Calculated properties

r²SCAN predicts that h-BN [P6$_{3}$/mmc] ((0001) plane strained biaxially by -3%) has a calculated smallest direct gap of 4.441 eV. In the lab, BN (hexagonal (layered), P63/mmc) shows a smallest direct gap of 6.42 eV (film, 300 K, photocurrent excitation spectroscopy).
MACE-MPA-0 (machine-learned potential) gives InCuSnBi [P3m1] (remark: without LO-TO splitting) a top optical phonon of 125 cm-1.
MACE-MPA-0 (machine-learned potential) gives the chromium manganese zinc carbide Cr$_{3}$Mn$_{3}$Zn$_{2}$C$_{2}$ [P$\bar{4}$m2] an energy of formation of -0.01 eV/atom.
r²SCAN gives AlB3N3P [Pmm2] a mean electron mass of 0.51 m_e.
TPSS predicts that the barium indium niobium oxide Ba$_{2}$InNbO$_{6}$ [Amm2] (keeping the Pb$_{2}$InNbO$_{6}$ lattice) has a calculated smallest direct gap of 2.942 eV.
LDA predicts that TiZrO4 [R-3m] (at 20 GPa) has a hole mass (harmonic mean over directions) of 0.738 m_e.
HSE06@PBE predicts that the lanthanum lutetium aluminum oxide LaLuAl$_{2}$O$_{6}$ [I$\bar{4}$2m] has a calculated band gap of 5.64 eV.
PBEsol predicts that ZnCdSSe [Pmc2$_{1}$] (remark: doubtful) has a static permittivity of 10.1.
SevenNet-0 (machine-learned potential) predicts that the sodium indium oxide NaInO$_{2}$ [R$\bar{3}$m] ((0001) plane strained biaxially by +0.8%) has an energy relative to the unstrained cell of 1.285 meV/atom and a mean in-plane stress, positive in tension of 1.970 GPa.
PET-OMAD-S (machine-learned potential) gives CuGaSSe [Ama2] a volume of 19.9 Å³/atom.
r²SCAN gives Mn2FeCo [Pmm2] (-2% uniaxial strain along [001]) (remark: doubtful) a density of states within about 0.2 eV of the Fermi level of 1.088 states/eV per atom and a mean Fermi velocity of 2.830 10⁵ m/s.
PBE gives Sc$_{4}$Te$_{2}$Se [R$\bar{3}$m] a volume of 24.6 Å³/atom.